Computed values

Formula; Space group; Case; Method; Remark; Result; experimental value
alpha-Rb2Te; Pnma; (010) surface, 11.0 Å film; r2SCAN; -; computed min. direct gap 2.013 eV; -
Zr₂Ti₂N₃; C2/m, #12; -; MACE-MPA-0 (machine-learned potential); -; lowest zone-centre optic mode frequency (negative when imaginary) 132.4 cm^-1; -
USeTe; Pnma, #62; neutral vacant U site (Va_U), 24-atom supercell, elemental reference states; MACE-MPA-0 (machine-learned potential); -; E_form 2.70 eV; -
Mn₆Co₅Pt; Immm, #71; (001) face, 6.1 Å thick film; HISS; -; magnetization M 2.83 μB/atom; -
Ti3TaCoAl5; P4mm; -; PET-OMat-S (machine-learned potential); -; lowest zone-centre optic mode frequency (negative when imaginary) 65.99 cm^-1; -
GeSi₇; P4̄m2, #115; -; DD-RSH-CAM; -; "computed largest Eg near the Fermi energy 1.050 eV; computed E_gap (HOMO-LUMO) 1.050 eV"; -
BeTi; Pm3̄m, #221; neutral vacant Be site (Va_Be), supercell size: 64 atoms, chemical potential limit: Be-rich; BEEF-vdW; -; E_form 1.67 eV; -
Hf₂Rh₂Au; P4/mbm, #127; (100) face, 11.0 Å thick film; r2SCAN+SOC; doubtful; density of states within about 0.2 eV of the Fermi energy 0.501 states/eV per atom; -
MoCoGe; Pnma, #62; (001) face, 6.9 Å thick film; r2SCAN+rVV10; -; density of states within about 0.2 eV of the Fermi energy 0.902 states/eV per atom; -
TiNi₂Cu; Pmmn, #59; (100) face, 4.2 Å thick film; r2SCAN; -; "mean nearest-neighbor separation 2.402 angstrom; film thickness measured between the outermost atomic centers 2.215 angstrom; separation of the closest pair of atoms 2.367 angstrom"; -
MgZr2In; I4/mmm; -; r2SCAN-L; -; density of states within about 0.4 eV of the Fermi energy 0.897 states/eV per atom; -
SrO; P63/mmc; (10-11) surface, 9.0 Å film; HSE06; -; computed min. direct gap 3.039 eV; SrO (Fm-3m): smallest direct gap 5.79 eV (at X, at an unstated temperature, by optical measurements, on a single crystal)
NiCu₂Al₂; -; (010) film, ~7 Å thick ({001} of the parent tetragonal lattice), outermost Al replaced by Ga; LDA; -; density of states within about 0.2 eV of the Fermi energy 0.369 states/eV per atom; -
CaY₂As₂; P4/mbm, #127; (100) face, 3.9 Å thick film; r2SCAN+D3(BJ); -; surface energy per unit area 1.62 J m-2; -
chalcopyrite AgInS2; I-42d; Au substituting for In, 1 in 8; r2SCAN; -; "lattice constant a 5.832 angstrom; unit-cell edge length c 11.42 angstrom; relative change in volume per atom -1.246 %"; -
Co₂Pd₂Ni; I4mm, #107; (110) face, 5.5 Å thick film; HSE06; doubtful: it includes the strain energy of another functional's geometry; surface energy per unit area 1.34 J m-2; -
ZrIrCuAl; F4̄3m, #216; -; MS1; -; "density of states within about 0.2 eV of the Fermi energy 0.652 states/eV per atom; mean Fermi velocity ⟨vF⟩ 3.797 10⁵ m/s"; -
FeCoAs₄; P2/m, #10; Ge substituting for As (Ge_As) (next to 1 As, 2 Co and 1 Fe), 1 out of 16; PBEsol; doubtful: the average over energy may be far from the value at the Fermi level itself, and can even change the other way; density of states within about 0.4 eV of the Fermi energy 0.385 states/eV per atom; -
Hf₇TiC₈; P4/mmm, #123; -; PBEsol; -; density of states within about 0.4 eV of the Fermi energy 0.149 states/eV per atom; -
HfZr₃N₂; P3̄m1, #164; neutral antisite Zr on the Hf sublattice (Zr_Hf), calculated in a cell of 36 atoms; rMS-RPBEl; -; density of states within about 0.4 eV of the Fermi energy 0.723 states/eV per atom; -
NaIBr₂; P6₃/mmc, #194; Te substituting for Br (Te_Br), 1 out of 16; r2SCANh; -; "computed largest Eg near the Fermi energy 1.129 eV; computed E_gap (HOMO-LUMO) 0.000 eV; net spin magnetisation per cell 1 Bohr magnetons; largest local spin magnetic moment μ_spin 0.434 Bohr magnetons"; -
Ti₆VRh₅; Cmmm, #65; -; GAM; -; computed VBM–CBM gap 0.00 eV; -
Mg₃ZnAl₃Ge₂; P6̄2m, #189; (101̄0) face, 5.8 Å thick film; PBEsol; -; density of states within about 0.2 eV of the Fermi energy 0.541 states/eV per atom; -
Ag4Zn8Ga; Pmm2; -; SG4; doubtful: it includes the strain energy of another functional's geometry; formation enthalpy -0.01 eV per atom; -
Hf₃Zn₃N; Fd3̄m, #227; In substituting for Hf (In_Hf), 1 out of 12; rev-vdW-DF2; doubtful: it includes the strain energy of another functional's geometry; substitution energy 2.51 eV; -
Nb₄SnC₂P; P6̄m2, #187; Al substituting for Sn (Al_Sn), 1 out of 4; r2SCAN; -; density of states within about 0.4 eV of the Fermi energy 0.410 states/eV per atom; -
MgSc₃Ru₂; P4/mmm, #123; -; TM; -; density of states within about 0.4 eV of the Fermi energy 0.559 states/eV per atom; -
Y2CN2O2; P-3m1; (11-20) surface, 7.4 Å film; r2SCAN; -; ionisation energy 4.83 eV; -
La₈P₃NS₃; R3̄m, #166; Se substituting for P (Se_P), 1 out of 6; PET-OMAD-S (machine-learned potential); -; substitution energy -0.83 eV; -
PdAu₃Cu₂In₃; P6̄2m, #189; neutral antisite Au on the In sublattice (Au_In), 27-atom supercell, elemental reference states; PET-OMat-S (machine-learned potential); -; E_form 0.18 eV; -
Pd₇Sn₄Pb₄; Pm, #6; -; PBEsol; -; formation enthalpy -0.36 eV per atom; -
Be₆Mn₈Si₆O₂₄SeS; P23, #195; -; r2SCAN; not the ground state; K0 125 GPa; -